C2H8AsNO3 (P21): calculated and measured properties

Volume
- calculated, r2SCAN+rVV10: 8.85 Å³/atom
- experiment: 9.12 Å³/atom (100 K, diffraction)